Simulation summary

* PbO2 in P-3m1, (0001) face: DD-RSH-CAM, as a correction to r2SCAN+rVV10 E_vac − E_VBM (DD-RSH-CAM) 9.48 eV, EA (DD-RSH-CAM) 7.50 eV
* TiFe2SrBa2O8 in P4/mmm, (110) face: r2SCAN+U surface energy σ 1.18 J m⁻²
* Zn2Hg2TeSe3 in C2: QSGW QSGW direct band gap 1.30 eV
* PbS in C2/m: r2SCAN+rVV10 average volume per atom 30.5 A^3/atom [measured: PbS (Fm-3m): volume 25.98 Å³/atom (200 K, diffraction)]
* AuLiF6 in R-3: r2SCAN+rVV10 calculated bandgap 2.62 eV
* SnGa2MgLi4O8 in C2/m: r2SCAN meta-GGA average volume per atom 9.3 A^3/atom
* Mo4Sc2YGe2Si2 in Immm: r2SCAN meta-GGA average volume per atom 17.7 A^3/atom
* LaRbO2 in R-3m, (0001) face: r2SCAN meta-GGA surface energy σ 0.53 J m⁻²